Simulation summary

We ran DFT-HSE06 on ε-FeSi [P213] (-3% biaxial strain in the (110) plane) and found that its computed energy gap is 1.44 eV. As measured, unstrained FeSi (B20 cubic chiral, P213) has a band gap of 0.06 eV (single crystal, electrical resistivity).
When Mo3Ag [Pm-3n] (on the lattice of Mo3Ir) is calculated with DFT-HSE06, the density of electronic states g(E) within roughly 0.2 eV on either side of the Fermi level is 0.560 states/eV per atom.